Relaxed structures from a DFT study of Ir on Mg's site in MgF2 (P42/mnm)

They can include metastable forms and reference structures, such as a clean host or a free molecule. Learned potentials proposed many of the starting structures, and made any amorphous part.

A periodic cell (F52IrMg25, charge +1), relaxed in r2SCAN with forces of up to 0.70 eV/Å left:
78
Lattice="9.2388 0 -3.0447 0 4.6194 -9.1341 4.6194 9.2388 0" pbc="T T T"
F 10.168 8.312 -10.657
F 10.148 12.94 -10.654
F 8.326 5.528 -10.606
Mg 6.88 6.973 -10.65
F 8.35 10.116 -10.644
Mg 11.501 11.506 -10.616
F 10.636 6.012 -9.15
Mg 4.626 4.622 -9.134
F 1.433 6.043 -9.135
F 6.027 6.018 -9.141
F 3.221 7.839 -9.138
F 7.85 7.814 -9.141
Mg 9.257 9.2 -9.122
Mg 4.613 9.258 -9.14
F 10.63 10.622 -9.105
F 6.009 10.674 -9.139
F 7.821 12.47 -9.139
F 12.455 12.466 -9.146
Mg 9.239 4.617 -9.034
F 0.914 3.709 -7.564
F 5.524 3.707 -7.611
F 3.706 5.536 -7.622
F 8.315 5.522 -7.577
Mg 6.925 6.934 -7.603
Mg 2.365 6.968 -7.576
F 5.534 8.342 -7.636
F 10.159 8.311 -7.6
F 8.346 10.122 -7.615
F 3.702 10.161 -7.621
F 12.954 10.168 -7.643
Mg 6.985 11.507 -7.615
Mg 11.542 11.553 -7.601
F 3.212 3.229 -6.104
F 7.839 3.205 -6.071
Mg 4.614 4.632 -6.095
Mg 9.229 4.607 -6.061
F 6.014 6.024 -6.09
F 10.629 6.002 -6.108
F 7.849 7.833 -6.087
F 3.235 7.856 -6.067
Mg 9.248 9.225 -6.083
Mg 4.634 9.251 -6.117
F 10.649 10.629 -6.075
F 6.023 10.654 -6.107
Mg 2.321 2.304 -4.576
Mg 6.877 2.352 -4.564
F 5.517 3.736 -4.563
F 10.162 3.696 -4.556
F 3.704 5.546 -4.578
Mg 2.312 6.929 -4.566
Mg 6.938 6.925 -4.574
Mg 11.501 6.891 -4.598
F 5.547 8.336 -4.6
F 10.157 8.322 -4.556
F 8.339 10.15 -4.567
F 12.945 10.153 -4.617
F 0.909 3.689 -4.535
F 8.329 5.516 -4.543
F 3.233 3.235 -3.072
Mg 4.606 4.657 -3.055
Mg 4.623 9.24 -3.142
F 1.408 1.391 -3.033
F 6.042 1.388 -3.038
F 7.854 3.182 -3.039
Mg 9.249 4.6 -3.038
F 6.014 6.043 -3.037
F 10.641 6.016 -3.04
F 3.226 7.844 -3.027
F 7.838 7.839 -3.037
F 12.432 7.816 -3.039
Mg 9.237 9.236 -3.043
Mg 2.362 2.35 -1.563
F 5.541 8.327 -1.575
F 3.715 0.918 -1.523
F 5.514 3.741 -1.534
F 3.695 5.546 -1.521
Mg 6.984 6.883 -1.528
Ir 4.619 9.236 -0.017

A periodic cell (F52IrMg25, charge +3, atomic moments summing to 1.9 μB), relaxed in r2SCAN with forces of up to 0.90 eV/Å left:
78
Lattice="9.2388 0 -3.0447 0 4.6194 -9.1341 4.6194 9.2388 0" pbc="T T T"
F 8.365 5.483 -10.698
F 10.195 8.268 -10.671
F 10.167 12.932 -10.673
Mg 6.802 7.044 -10.649
F 8.392 10.063 -10.621
Mg 11.418 11.435 -10.538
F 6.047 6.01 -9.166
F 10.625 5.994 -9.197
F 7.872 7.752 -9.166
Mg 4.598 9.277 -9.15
F 7.806 12.482 -9.154
F 12.457 12.486 -9.188
Mg 4.65 4.617 -9.138
F 1.328 5.937 -9.136
F 3.197 7.823 -9.147
Mg 9.282 9.127 -9.101
F 5.99 10.723 -9.146
F 10.617 10.582 -9.042
Mg 9.238 4.617 -8.931
F 0.878 3.746 -7.653
F 3.679 5.538 -7.66
F 5.527 8.353 -7.673
F 12.974 10.207 -7.678
F 5.52 3.703 -7.608
Mg 6.922 6.936 -7.593
F 10.172 8.275 -7.574
F 8.37 10.063 -7.618
F 3.69 10.198 -7.648
Mg 7.074 11.441 -7.631
Mg 11.537 11.557 -7.577
F 8.286 5.497 -7.54
Mg 2.453 7.03 -7.517
F 10.613 5.956 -6.156
Mg 4.66 9.277 -6.152
F 6.016 10.698 -6.154
F 3.181 3.255 -6.142
Mg 4.598 4.652 -6.11
F 5.995 6.037 -6.097
F 7.868 7.82 -6.08
Mg 9.264 9.205 -6.069
F 7.847 3.159 -6.026
Mg 9.203 4.58 -6.027
F 3.251 7.901 -6.023
F 10.681 10.603 -6.036
Mg 11.408 6.826 -4.662
Mg 2.326 2.3 -4.602
F 5.492 3.795 -4.56
F 3.692 5.582 -4.603
Mg 2.312 6.929 -4.568
Mg 6.942 6.92 -4.584
F 5.577 8.36 -4.638
F 8.343 10.154 -4.571
Mg 6.789 2.417 -4.547
F 0.889 3.65 -4.501
F 10.174 3.661 -4.531
F 8.337 5.505 -4.505
F 10.185 8.32 -4.518
F 12.981 10.111 -4.527
Mg 4.625 9.242 -3.247
F 3.245 3.274 -3.134
Mg 4.581 4.729 -3.076
F 1.406 1.371 -2.992
F 6.056 1.375 -3.025
F 7.871 3.136 -3.032
Mg 9.265 4.579 -3.028
F 10.667 6.035 -3.032
F 5.99 6.105 -3.011
F 7.816 7.848 -3.013
F 3.238 7.862 -2.98
F 12.536 7.922 -3.041
Mg 9.212 9.241 -3.039
Mg 2.442 2.419 -1.638
F 5.471 3.794 -1.556
F 3.697 0.925 -1.505
F 3.668 5.591 -1.506
Mg 7.063 6.812 -1.53
F 5.497 8.371 -1.481
Ir 0.009 0.013 -0.001

A periodic cell (F52IrMg25, charge -1), relaxed in r2SCAN:
78
Lattice="9.2388 0 -3.0447 0 4.6194 -9.1341 4.6194 9.2388 0" pbc="T T T"
Mg 6.852 6.991 -10.615
F 10.136 8.312 -10.632
F 8.396 10.136 -10.64
Mg 11.531 11.552 -10.623
F 10.175 12.979 -10.609
F 8.025 5.745 -9.959
F 6.053 10.618 -9.158
Ir 0.003 4.62 -9.134
Mg 4.582 4.646 -9.13
Mg 9.211 4.637 -9.091
F 10.658 6.014 -9.104
F 1.475 6.072 -9.147
F 5.776 6.176 -9.06
F 3.217 7.854 -9.136
F 7.696 8.04 -9.068
Mg 9.232 9.234 -9.109
Mg 4.621 9.251 -9.136
F 10.638 10.625 -9.111
F 7.872 12.433 -9.149
F 12.481 12.401 -9.093
F 5.538 3.726 -7.625
F 3.655 5.497 -7.58
Mg 2.3 6.933 -7.596
Mg 6.92 6.925 -7.623
F 10.133 8.313 -7.605
F 5.502 8.358 -7.595
F 12.94 10.142 -7.623
F 3.696 10.163 -7.627
F 8.363 10.191 -7.583
Mg 11.547 11.546 -7.588
Mg 6.935 11.553 -7.64
F 0.93 3.694 -7.502
F 8.326 5.529 -7.473
F 3.234 3.214 -6.096
F 7.84 3.204 -6.068
Mg 4.627 4.62 -6.096
Mg 9.259 4.592 -6.064
F 6.015 6.013 -6.086
F 10.668 5.995 -6.085
F 7.848 7.844 -6.092
F 3.193 7.862 -6.094
Mg 9.236 9.238 -6.082
Mg 4.603 9.264 -6.114
F 10.628 10.644 -6.082
F 6.023 10.652 -6.11
F 5.536 8.326 -4.705
F 12.93 10.159 -4.676
Mg 2.315 2.311 -4.59
F 0.922 3.715 -4.557
F 5.501 3.667 -4.595
F 10.167 3.694 -4.551
F 3.729 5.544 -4.573
F 8.359 5.498 -4.583
Mg 2.312 6.928 -4.567
Mg 6.943 6.932 -4.555
Mg 11.562 6.924 -4.582
F 10.21 8.361 -4.598
F 8.325 10.131 -4.553
Mg 6.928 2.303 -4.537
F 1.38 1.459 -3.086
F 3.224 3.232 -3.067
Mg 4.63 4.623 -3.07
F 6.163 5.822 -3.108
F 8.091 7.678 -3.121
F 3.207 7.842 -3.074
Mg 4.652 9.221 -3.088
F 5.991 1.424 -3.029
F 7.809 3.24 -3.021
Mg 9.241 4.606 -3.042
F 10.646 6.003 -3.042
F 12.387 7.782 -3.03
Mg 9.281 9.211 -3.048
F 5.851 8.126 -2.221
F 3.688 0.879 -1.569
Mg 2.33 2.303 -1.554
Mg 7.01 6.868 -1.563
F 5.466 3.722 -1.538
F 3.727 5.545 -1.545

A periodic cell (F52IrMg25, charge -1, atomic moments summing to 1.9 μB), relaxed in r2SCAN with forces of up to 0.32 eV/Å left:
78
Lattice="9.2388 0 -3.0447 0 4.6194 -9.1341 4.6194 9.2388 0" pbc="T T T"
Ir 9.236 4.622 -12.172
Mg 6.879 6.959 -10.632
F 10.148 8.314 -10.644
F 8.357 10.123 -10.649
Mg 11.521 11.529 -10.619
F 10.146 12.953 -10.626
F 8.15 5.63 -10.256
Mg 4.589 4.638 -9.132
Mg 9.229 4.621 -9.07
F 10.642 6.049 -9.108
F 1.554 6.116 -9.145
F 5.893 6.103 -9.091
F 3.245 7.877 -9.137
F 7.771 7.921 -9.1
Mg 9.24 9.214 -9.125
Mg 4.629 9.27 -9.135
F 6.051 10.633 -9.142
F 10.622 10.618 -9.117
F 7.862 12.435 -9.134
F 12.442 12.432 -9.102
F 12.943 10.152 -7.676
F 5.529 3.733 -7.64
F 3.696 5.519 -7.579
Mg 2.333 6.944 -7.59
Mg 6.917 6.933 -7.613
F 5.52 8.34 -7.613
F 10.151 8.326 -7.598
F 8.337 10.128 -7.621
F 3.712 10.158 -7.61
Mg 6.969 11.521 -7.598
Mg 11.538 11.548 -7.598
F 8.328 5.558 -7.549
F 1.064 3.596 -7.205
F 3.334 3.146 -6.054
F 7.766 3.308 -6.114
Mg 4.639 4.608 -6.093
Mg 9.23 4.613 -6.073
F 6.021 6.017 -6.088
F 10.638 6.003 -6.094
F 7.842 7.84 -6.091
F 3.225 7.854 -6.084
Mg 4.633 9.244 -6.106
Mg 9.224 9.249 -6.086
F 6.097 10.549 -6.064
F 10.529 10.712 -6.124
F 12.797 10.261 -4.973
Mg 2.325 2.31 -4.58
Mg 6.894 2.336 -4.58
F 5.526 3.729 -4.558
F 10.151 3.699 -4.568
F 3.712 5.532 -4.581
F 8.343 5.517 -4.566
Mg 2.312 6.929 -4.567
Mg 6.946 6.924 -4.567
Mg 11.529 6.913 -4.589
F 5.535 8.3 -4.628
F 10.167 8.339 -4.6
F 0.92 3.706 -4.503
F 8.333 10.124 -4.538
F 1.421 1.425 -3.076
F 3.242 3.24 -3.062
Mg 4.623 4.643 -3.054
F 6.091 5.938 -3.078
F 3.222 7.808 -3.07
F 7.969 7.755 -3.087
Mg 4.632 9.238 -3.108
F 6.001 1.423 -3.044
F 7.812 3.224 -3.036
Mg 9.234 4.587 -3.043
F 10.618 5.981 -3.041
F 12.31 7.74 -3.034
Mg 9.275 9.219 -3.047
F 5.715 8.23 -1.924
F 3.717 0.903 -1.553
Mg 2.343 2.329 -1.559
F 5.506 3.735 -1.529
F 3.715 5.544 -1.535
Mg 6.985 6.897 -1.545

A periodic cell (F52IrMg25, charge -3), relaxed in r2SCAN with forces of up to 0.47 eV/Å left:
78
Lattice="9.2388 0 -3.0447 0 4.6194 -9.1341 4.6194 9.2388 0" pbc="T T T"
F 8.281 9.936 -10.836
Mg 11.535 11.581 -10.669
Mg 6.87 6.887 -10.643
F 10.124 12.986 -10.621
F 8.2 5.587 -10.466
F 10.253 8.49 -10.406
F 6.146 10.321 -9.152
Ir 6.039 13.425 -9.173
Mg 4.191 4.511 -9.132
Mg 9.15 4.72 -9.118
F 5.884 6.071 -9.097
F 3.235 7.778 -9.126
F 7.787 7.881 -9.095
Mg 4.597 9.168 -9.138
Mg 9.139 9.423 -9.106
F 10.735 10.642 -9.112
F 8.48 11.655 -9.106
F 12.483 12.458 -9.119
F 10.544 6.15 -9.042
F 12.903 10.175 -7.66
Mg 6.982 11.51 -7.693
F 5.514 3.794 -7.621
F 8.252 5.556 -7.576
Mg 2.178 6.882 -7.627
Mg 6.858 6.927 -7.615
Mg 11.542 7.001 -7.615
F 5.489 8.307 -7.561
F 10.169 8.424 -7.578
F 3.712 10.141 -7.643
Mg 11.509 11.614 -7.621
F 3.731 5.637 -7.451
F 8.179 9.957 -7.435
F 1.223 3.885 -7.126
F 3.366 3.112 -6.068
F 7.803 3.279 -6.123
Mg 4.629 4.628 -6.074
Mg 9.215 4.695 -6.107
F 10.592 6.137 -6.107
F 3.236 7.846 -6.066
Mg 4.588 9.265 -6.107
F 5.976 10.68 -6.104
F 10.528 10.72 -6.124
F 6.019 6.02 -6.03
F 7.867 7.75 -6.048
Mg 9.229 9.202 -6.04
F 10.303 3.886 -4.776
F 12.819 10.195 -4.818
Mg 6.921 2.301 -4.581
Mg 2.295 2.356 -4.602
F 5.54 3.737 -4.563
F 0.904 3.8 -4.557
F 3.669 5.518 -4.552
F 10.186 8.345 -4.577
F 5.54 8.353 -4.633
F 8.307 5.446 -4.548
Mg 6.947 6.899 -4.513
Mg 11.569 6.922 -4.534
F 8.268 10.083 -4.542
F 5.984 1.404 -3.098
F 1.306 1.531 -3.142
F 3.232 3.206 -3.091
F 7.74 3.204 -3.062
F 8.02 7.702 -3.076
F 3.267 7.806 -3.054
Mg 4.562 9.315 -3.096
F 10.157 2.302 -3.044
Mg 9.376 4.324 -3.039
Mg 4.606 4.601 -3.042
F 10.612 5.94 -3.042
F 5.992 6.011 -3.026
F 12.38 7.75 -3.039
Mg 9.279 9.218 -3.037
F 5.885 8.466 -2.081
F 3.772 1.02 -1.667
F 5.472 3.653 -1.555
Mg 2.199 2.222 -1.496
F 3.695 5.487 -1.528
Mg 7.051 6.847 -1.463

A periodic cell (F52IrMg25, charge -2, atomic moments summing to 1 μB), relaxed in r2SCAN with forces of up to 0.28 eV/Å left:
78
Lattice="9.2388 0 -3.0447 0 4.6194 -9.1341 4.6194 9.2388 0" pbc="T T T"
Ir 9.115 4.869 -11.968
Mg 7.319 6.671 -10.851
F 10.191 8.371 -10.663
F 8.382 10.153 -10.679
Mg 11.567 11.535 -10.622
F 10.123 12.936 -10.633
F 7.258 5.397 -9.436
Mg 9.126 4.679 -9.196
F 7.881 7.824 -9.237
Mg 4.743 9.136 -9.157
F 6.072 10.627 -9.165
Mg 4.579 4.682 -9.13
F 10.591 6.113 -9.091
F 1.449 6.196 -9.137
F 3.199 7.909 -9.144
Mg 9.247 9.215 -9.148
F 10.627 10.626 -9.133
F 12.56 12.276 -9.099
F 7.877 12.428 -9.149
F 5.297 6.424 -8.834
Mg 6.9 6.81 -7.787
F 5.559 3.754 -7.666
F 3.737 10.118 -7.654
F 8.336 10.103 -7.651
F 12.942 10.095 -7.663
Mg 2.324 6.935 -7.586
F 10.198 8.354 -7.609
F 5.69 8.462 -7.564
Mg 6.975 11.513 -7.612
Mg 11.563 11.532 -7.614
F 3.499 5.366 -7.514
F 8.488 5.651 -7.449
F 1.095 3.598 -7.232
F 7.804 3.316 -6.152
F 10.527 10.718 -6.153
F 3.379 3.092 -6.06
Mg 4.625 4.606 -6.112
Mg 9.306 4.623 -6.086
F 6.024 6.004 -6.131
F 3.279 7.817 -6.102
F 7.859 7.835 -6.138
Mg 9.225 9.231 -6.103
Mg 4.665 9.255 -6.115
F 10.736 6.006 -6.041
F 6.097 10.583 -6.043
F 12.798 10.255 -4.991
Mg 2.333 2.332 -4.585
Mg 6.904 2.353 -4.632
F 5.544 3.738 -4.599
F 10.193 3.726 -4.586
F 3.726 5.511 -4.572
F 8.399 5.554 -4.589
Mg 2.329 6.917 -4.558
Mg 6.972 6.927 -4.639
Mg 11.635 6.953 -4.558
F 5.565 8.311 -4.618
F 10.199 8.339 -4.612
F 8.335 10.113 -4.553
F 0.953 3.736 -4.542
F 7.847 3.313 -3.165
F 1.423 1.443 -3.077
F 5.995 1.429 -3.11
F 3.269 3.232 -3.058
Mg 9.283 4.641 -3.071
F 6.109 5.967 -3.125
F 10.68 6.026 -3.056
F 3.265 7.806 -3.076
F 7.949 7.774 -3.116
Mg 4.671 9.226 -3.082
Mg 9.282 9.216 -3.059
Mg 4.692 4.615 -3.042
F 12.341 7.896 -2.974
F 5.66 8.233 -1.815
F 3.66 0.863 -1.588
Mg 2.354 2.333 -1.551
F 5.616 3.7 -1.588
Mg 6.976 6.916 -1.565
F 3.793 5.541 -1.513

A periodic cell (F52IrMg25, atomic moments summing to 1 μB), relaxed in r2SCAN with forces of up to 0.11 eV/Å left:
78
Lattice="9.2388 0 -3.0447 0 4.6194 -9.1341 4.6194 9.2388 0" pbc="T T T"
Mg 6.883 6.966 -10.62
F 10.153 8.317 -10.641
F 8.359 10.13 -10.647
Mg 11.517 11.529 -10.622
F 10.155 12.953 -10.636
F 8.206 5.632 -10.324
Mg 4.606 4.63 -9.131
Mg 9.216 4.637 -9.052
F 10.653 6.018 -9.121
F 1.459 6.067 -9.139
F 5.928 6.08 -9.094
F 3.226 7.849 -9.136
F 7.779 7.913 -9.095
Mg 9.238 9.223 -9.117
Mg 4.618 9.259 -9.141
F 10.63 10.624 -9.111
F 6.022 10.656 -9.147
F 12.459 12.436 -9.114
F 7.833 12.462 -9.145
F 5.526 3.71 -7.616
F 3.69 5.522 -7.601
Mg 6.914 6.939 -7.602
Mg 2.335 6.952 -7.586
F 10.146 8.318 -7.605
F 5.519 8.35 -7.616
F 3.7 10.159 -7.621
F 8.345 10.16 -7.601
F 12.951 10.151 -7.636
Mg 6.949 11.54 -7.625
Mg 11.544 11.546 -7.597
F 0.915 3.707 -7.505
F 8.312 5.533 -7.542
F 3.224 3.221 -6.097
F 7.836 3.211 -6.075
Mg 4.621 4.621 -6.093
Mg 9.24 4.602 -6.065
F 6.015 6.017 -6.088
F 10.639 6.002 -6.098
F 7.848 7.841 -6.09
F 3.224 7.856 -6.079
Mg 9.242 9.236 -6.085
Mg 4.623 9.255 -6.113
F 6.027 10.647 -6.103
F 10.638 10.637 -6.081
F 12.948 10.153 -4.673
Mg 2.319 2.311 -4.581
Mg 6.913 2.318 -4.554
F 5.517 3.698 -4.577
F 10.164 3.698 -4.557
F 3.717 5.539 -4.574
F 8.345 5.508 -4.563
Mg 2.312 6.929 -4.567
Mg 6.948 6.919 -4.576
Mg 11.529 6.907 -4.592
F 5.551 8.325 -4.636
F 10.173 8.335 -4.577
F 8.337 10.147 -4.562
F 0.912 3.706 -4.542
F 1.403 1.422 -3.064
F 3.232 3.233 -3.066
Mg 4.625 4.635 -3.061
F 6.084 5.944 -3.083
F 3.21 7.84 -3.057
F 7.935 7.777 -3.084
Mg 4.647 9.22 -3.125
F 6.03 1.396 -3.033
F 7.841 3.201 -3.031
Mg 9.245 4.599 -3.037
F 10.637 6.008 -3.042
F 12.404 7.791 -3.037
Mg 9.257 9.227 -3.047
F 5.657 8.225 -1.855
Mg 2.346 2.328 -1.556
Mg 6.98 6.891 -1.558
F 3.708 0.904 -1.542
F 5.504 3.728 -1.532
F 3.71 5.541 -1.537
Ir 4.623 9.236 -0.004

A periodic cell (F52IrMg25, charge +2, atomic moments summing to 1 μB), relaxed in r2SCAN with forces of up to 0.70 eV/Å left:
78
Lattice="9.2388 0 -3.0447 0 4.6194 -9.1341 4.6194 9.2388 0" pbc="T T T"
Ir 9.241 4.619 -12.165
F 8.348 5.505 -10.666
F 10.183 8.293 -10.666
F 10.156 12.935 -10.665
Mg 6.846 7.005 -10.65
F 8.369 10.096 -10.634
Mg 11.463 11.474 -10.572
F 6.038 6.013 -9.154
F 10.632 6.005 -9.171
F 7.86 7.787 -9.154
F 12.455 12.474 -9.16
Mg 4.641 4.619 -9.137
F 1.387 5.995 -9.142
F 3.204 7.826 -9.143
Mg 9.268 9.166 -9.114
Mg 4.605 9.263 -9.147
F 10.624 10.602 -9.074
F 5.999 10.695 -9.143
F 7.814 12.477 -9.146
Mg 9.238 4.616 -8.996
F 5.528 8.345 -7.653
F 12.964 10.184 -7.654
F 0.895 3.727 -7.621
F 5.522 3.704 -7.608
F 3.695 5.539 -7.641
F 8.305 5.511 -7.565
Mg 6.924 6.933 -7.601
F 10.164 8.293 -7.589
F 8.357 10.097 -7.617
F 3.694 10.175 -7.636
Mg 7.026 11.477 -7.624
Mg 11.541 11.554 -7.588
Mg 2.405 6.997 -7.544
F 3.196 3.243 -6.123
Mg 4.607 4.643 -6.102
F 6.008 6.03 -6.094
F 10.62 5.98 -6.133
F 7.855 7.828 -6.085
Mg 9.256 9.214 -6.076
Mg 4.646 9.264 -6.132
F 10.667 10.614 -6.055
F 6.02 10.674 -6.13
F 7.843 3.182 -6.047
Mg 9.216 4.593 -6.047
F 3.243 7.877 -6.047
Mg 2.322 2.303 -4.591
Mg 6.838 2.38 -4.554
F 5.506 3.76 -4.561
F 3.699 5.565 -4.59
Mg 2.312 6.929 -4.567
Mg 6.939 6.924 -4.578
Mg 11.456 6.859 -4.636
F 5.558 8.347 -4.614
F 12.971 10.127 -4.554
F 8.341 10.153 -4.57
F 0.898 3.673 -4.525
F 10.168 3.682 -4.543
F 8.335 5.512 -4.526
F 10.168 8.318 -4.537
Mg 4.625 9.241 -3.184
F 3.239 3.256 -3.105
Mg 4.595 4.692 -3.065
F 1.408 1.383 -3.018
F 6.049 1.38 -3.032
F 7.864 3.163 -3.036
Mg 9.258 4.595 -3.032
F 10.66 6.032 -3.035
F 6.002 6.071 -3.024
F 7.824 7.845 -3.024
F 3.231 7.853 -3.006
F 12.476 7.862 -3.042
Mg 9.222 9.239 -3.042
Mg 2.401 2.385 -1.608
F 3.707 0.923 -1.513
F 5.494 3.763 -1.545
F 3.68 5.565 -1.513
Mg 7.017 6.853 -1.528
F 5.512 8.355 -1.509

A periodic cell (F52IrMg25, charge -5), relaxed in r2SCAN:
78
Lattice="9.2388 0 -3.0447 0 4.6194 -9.1341 4.6194 9.2388 0" pbc="T T T"
Mg 6.843 6.791 -10.789
Mg 11.632 11.753 -10.754
F 8.403 10.193 -10.656
F 10.167 8.35 -10.63
F 9.814 12.585 -10.422
F 8.551 6.093 -10.211
Mg 4.568 4.616 -9.151
Mg 9.221 4.66 -9.207
F 5.99 6.013 -9.094
F 1.555 6.057 -9.131
F 3.204 7.942 -9.139
Mg 9.253 9.268 -9.132
Mg 4.475 9.529 -9.128
F 6.2 10.574 -9.087
F 3.847 11.438 -9.132
F 7.763 8.073 -8.993
F 10.668 10.589 -9.039
F 7.742 12.528 -9.042
F 12.448 12.494 -9.045
Mg 6.898 7.004 -7.672
F 5.481 3.699 -7.639
F 3.757 5.574 -7.605
F 8.376 5.63 -7.588
Mg 2.29 6.926 -7.627
F 10.154 8.266 -7.648
F 5.439 8.35 -7.595
F 12.992 10.142 -7.579
F 8.412 10.224 -7.575
Mg 6.925 11.55 -7.577
Mg 11.567 11.546 -7.603
F 0.968 3.591 -7.347
F 3.574 10.029 -7.33
F 7.757 3.408 -6.252
F 10.697 5.922 -6.151
F 7.697 7.944 -6.153
F 3.299 3.188 -6.05
Mg 9.262 4.604 -6.124
Mg 4.659 4.651 -6.128
F 6.03 6.08 -6.138
F 3.242 7.756 -6.051
Mg 9.256 9.197 -6.114
F 6.101 10.527 -6.057
F 10.645 10.621 -6.136
F 1.56 5.922 -6.048
Mg 4.628 9.171 -6.007
F 8.651 1.532 -4.964
F 5.71 3.828 -4.788
F 9.826 7.915 -4.843
Mg 2.365 2.25 -4.575
F 0.901 3.647 -4.58
F 10.159 3.716 -4.583
F 3.804 5.464 -4.578
F 8.365 5.544 -4.614
Mg 6.979 6.942 -4.562
F 8.427 10.105 -4.596
Mg 2.363 6.825 -4.544
Mg 11.666 7.088 -4.498
F 5.528 8.265 -4.537
Mg 6.895 2.148 -4.441
F 3.247 7.822 -3.167
F 3.093 3.242 -3.083
Mg 9.263 4.624 -3.061
F 6.138 5.904 -3.068
F 10.686 5.947 -3.058
F 7.907 7.816 -3.072
Mg 9.653 9.086 -3.071
Ir 12.17 9.237 -3.069
F 6.178 10.512 -3.125
F 5.378 2.334 -3.047
F 7.769 3.394 -3.021
Mg 4.8 4.33 -3.042
Mg 4.599 9.257 -2.879
F 3.683 5.383 -1.824
F 5.623 8.211 -1.711
F 3.778 0.9 -1.54
Mg 2.299 2.25 -1.538
Mg 6.982 6.944 -1.516
F 5.589 3.839 -1.255

A periodic cell (F52IrMg25, charge -4, atomic moments summing to 0.9 μB), relaxed in r2SCAN with forces of up to 0.19 eV/Å left:
78
Lattice="9.2388 0 -3.0447 0 4.6194 -9.1341 4.6194 9.2388 0" pbc="T T T"
F 8.284 9.982 -10.889
Mg 6.901 6.928 -10.66
Mg 11.543 11.59 -10.652
F 10.09 12.972 -10.612
F 8.264 5.667 -10.461
F 10.202 8.457 -10.357
Ir 1.754 4.577 -9.184
Mg 9.2 4.636 -9.213
Mg 4.347 4.711 -9.096
F 5.959 6.043 -9.112
F 10.646 5.997 -9.064
F 3.206 7.897 -9.122
F 7.728 7.952 -9.1
Mg 4.601 9.24 -9.112
Mg 9.092 9.493 -9.117
F 6.078 10.486 -9.133
F 10.758 10.621 -9.091
F 8.449 11.528 -9.106
F 12.37 12.521 -9.074
Mg 2.216 6.797 -7.689
Mg 11.508 7.009 -7.652
Mg 6.98 11.61 -7.69
F 5.475 3.748 -7.593
F 8.32 5.584 -7.641
Mg 6.884 6.932 -7.61
F 5.499 8.32 -7.559
F 10.074 8.378 -7.616
F 3.728 10.174 -7.591
F 12.974 10.195 -7.592
Mg 11.526 11.584 -7.596
F 4.005 5.874 -7.358
F 8.161 9.996 -7.379
F 5.354 12.634 -7.35
Mg 9.219 4.699 -6.154
F 3.232 3.238 -6.061
F 7.776 3.317 -6.114
Mg 4.633 4.649 -6.053
F 10.609 6.108 -6.141
F 12.312 7.921 -6.146
Mg 4.6 9.256 -6.056
F 10.568 10.663 -6.122
F 6.148 5.934 -6.025
F 7.852 7.764 -6.042
F 3.19 7.912 -6.043
Mg 9.232 9.183 -6.046
F 6.041 10.578 -6.023
F 10.31 3.875 -4.845
F 12.893 10.245 -4.809
Mg 2.294 2.314 -4.581
Mg 6.939 2.291 -4.59
F 5.468 3.639 -4.588
F 0.866 3.718 -4.588
F 8.411 5.501 -4.566
Mg 11.579 6.932 -4.558
F 5.531 8.275 -4.597
F 10.118 8.289 -4.556
F 8.345 10.137 -4.553
F 3.722 5.579 -4.526
Mg 6.972 6.863 -4.51
F 1.418 1.372 -3.101
F 6.072 1.358 -3.104
F 10.078 2.426 -3.073
F 3.204 3.253 -3.121
F 7.692 3.265 -3.089
F 6.13 5.796 -3.143
F 7.881 7.828 -3.063
Mg 9.391 4.331 -3.044
Mg 4.624 4.593 -3.043
F 10.653 5.913 -3.031
F 12.312 7.789 -3.041
Mg 4.63 9.188 -2.969
Mg 9.282 9.237 -3.029
F 5.31 7.751 -1.962
F 3.933 1.195 -1.73
Mg 2.24 2.258 -1.474
F 5.467 3.667 -1.513
F 3.695 5.497 -1.547
Mg 7.009 6.932 -1.456

A periodic cell (F52IrMg25, charge -2, atomic moments summing to 0.9 μB), relaxed in r2SCAN with forces of up to 0.42 eV/Å left:
78
Lattice="9.2388 0 -3.0447 0 4.6194 -9.1341 4.6194 9.2388 0" pbc="T T T"
Mg 6.897 7.024 -10.657
F 10.175 8.389 -10.667
F 8.415 10.18 -10.734
Mg 11.672 11.592 -10.692
F 10.172 12.978 -10.636
F 8.178 5.669 -10.423
F 6.217 10.517 -9.257
Mg 4.599 4.656 -9.161
Mg 9.257 4.692 -9.202
F 1.442 6.154 -9.187
F 3.29 7.852 -9.2
Mg 9.247 9.305 -9.164
F 7.881 12.456 -9.18
F 5.925 6.126 -9.128
F 10.536 6.205 -9.108
F 7.809 7.952 -9.129
Mg 4.568 9.381 -9.104
F 10.604 10.738 -9.131
F 12.495 12.487 -9.072
F 4.384 11.665 -8.237
Mg 2.285 6.924 -7.661
Mg 6.911 6.978 -7.65
Mg 6.856 11.61 -7.67
F 5.56 3.785 -7.632
F 3.713 5.54 -7.62
F 8.309 5.578 -7.601
Mg 11.516 6.952 -7.646
F 5.543 8.411 -7.624
F 10.157 8.428 -7.63
F 8.309 10.204 -7.641
F 12.93 10.167 -7.628
Mg 11.547 11.591 -7.623
F 3.382 9.784 -7.488
F 1.376 3.989 -7.259
F 3.387 3.102 -6.058
F 7.845 3.27 -6.106
Mg 4.603 4.638 -6.113
Mg 9.258 4.668 -6.127
F 6.003 6.066 -6.11
F 10.633 6.087 -6.109
F 3.293 7.717 -6.078
F 7.831 7.878 -6.14
Mg 4.583 9.21 -6.085
Mg 9.193 9.326 -6.131
F 5.979 10.658 -6.118
F 10.598 10.729 -6.104
F 10.09 8.372 -4.69
F 12.866 10.22 -4.681
Mg 2.303 2.345 -4.611
Mg 6.926 2.384 -4.576
F 0.945 3.785 -4.563
F 5.56 3.782 -4.589
F 10.19 3.773 -4.625
F 3.659 5.495 -4.588
F 8.348 5.548 -4.609
Mg 6.956 6.959 -4.602
Mg 11.596 7.075 -4.618
F 5.577 8.369 -4.616
F 8.29 10.14 -4.557
Ir 13.152 8.651 -3.257
F 3.245 7.867 -3.224
F 1.367 1.477 -3.102
F 5.974 1.509 -3.073
F 3.242 3.223 -3.076
F 7.843 3.291 -3.064
Mg 4.614 4.646 -3.061
Mg 9.317 4.644 -3.09
F 6.073 5.986 -3.122
F 10.687 6.087 -3.095
F 7.976 7.785 -3.126
Mg 9.319 9.233 -3.078
Mg 4.64 9.264 -3.059
F 5.741 8.279 -1.865
F 3.722 0.901 -1.593
F 3.698 5.561 -1.579
Mg 7.019 6.922 -1.595
Mg 2.316 2.307 -1.546
F 5.505 3.77 -1.539
